Calculated properties

With r2SCAN meta-GGA, we obtain for BaCuAsF (P4/nmm) a volume of 20.4 Å³ per atom.
With mBEEF, we obtain for NbTaAl (P63/mmc) a volume of 16.6 Å³ per atom.
With r2SCAN meta-GGA, we obtain for calcium rhodium germanide (CaRh3Ge2) (P6/mmm) (uniaxially strained by -2% along [0001]) a volume of 16.9 Å³ per atom.
With PET-MAD-S 1.6+D3(BJ) (machine-learned potential), we obtain for tungsten aluminum oxide (WAlO4) (C2/m) a volume of 9.8 Å³ per atom. In experiments on WAlO4 (C2/m), the volume is 9.78 Å³/atom (diffraction).
With DFT (PBEsol), we obtain for intermetallic FePd6Au (P4/mmm) a volume of 14.6 Å³ per atom.
Calculations on intermetallic Mo3Co3Pt2 (Pmm2) with MACE-MPA-0 (machine-learned potential) yield a volume of 14.2 Å³ per atom.
Calculations on intermetallic CoIr3 (Pm-3m) with OFR2 yield a volume of 13.2 Å³ per atom.
Calculations on ScAsS4 (I-4) with DFT (PBEsol) yield a volume of 23.4 Å³ per atom.